DFT results

crystal	space group	case	functional	atomic volume [Å³ per atom]	experimental value
VAu₄	C2/m	-	HSE06	17	-
CdCuZn₂O₄	P2/m	-	PBEsol	11	-
tetragonal TiIr	-	-1.6% uniaxial strain along [001]	vdW-DF-cx	15	unstrained TiIr (P4/mmm): volume = 15.21 Å³/atom (diffraction)
Ir₃Si₂	P3̄m1	+1% biaxial strain in the (0001) plane	LDA	14	-